| crystal | symmetry | functional | calculated smallest direct gap [eV] | experimental value |
|---|---|---|---|---|
| MoO₃ | #167 | r2SCAN | 0.68 | MoO3 (orthorhombic alpha-MoO3, Pnma): smallest direct gap 3.2 eV (nanostructure, diffuse reflectance spectroscopy) |
| AlY₃C₃ | #62 | HSE06 | 0.56 | - |